DFT results

Ta2O5 (Pmmn), at 10 GPa by HSE06@PBE -> calculated electronic band gap 4.06 eV; vs experiment: Ta2O5 (Amm2) at ambient pressure: band gap 4.0 eV (powder, diffuse reflectance)
ZrGe3Si2N8 (C2) by HSE06@PBE -> calculated electronic band gap 3.08 eV
Ta2Nb2WP5 (R-3m) by PW91 -> calculated electronic band gap 0.00 eV
Al2 C4 Ti3 V3 (P3m1), shear strain of +2.25% between the [0001] and [1$\bar{1}$00] directions by WC -> calculated electronic band gap 0.00 eV
LaMnPO (P4/nmm), at 4 GPa by SCAN -> calculated electronic band gap 0.88 eV; vs experiment: LaMnPO (P4/nmm) at ambient pressure: band gap 1.0 eV (295 K, infrared transmission)
Ge1 O4 Sn1 (Cmmm), uniaxially strained by +1.6% along [100] by HSE06@PBE -> calculated electronic band gap 2.24 eV
O2 Si1 Ti2 (I$\bar{4}$m2) by r²SCAN+rVV10 (remark: doubtful: the gap is so narrow that the bands may be crossed or inverted) -> calculated electronic band gap 0.12 eV
Gd1 Te2 Y1 (P$\bar{6}$m2), (11$\bar{2}$0)-plane biaxial strain: +2.4% by PBEsol -> calculated electronic band gap 0.00 eV
Co1 Si1 Ti1 (Pnma) by rSCAN -> calculated electronic band gap 0.00 eV
Ge1 O8 Si3 (C2), (001)-plane biaxial strain: +4.5% by HSE06@PBE -> calculated electronic band gap 6.25 eV
Al1 Ga1 In2 O6 (R3), (0001)-plane biaxial strain: +1.6% by HSE06@PBE -> calculated electronic band gap 3.31 eV
B1 In1 N2 (Pmma) by optB86b-vdW -> calculated electronic band gap 0.22 eV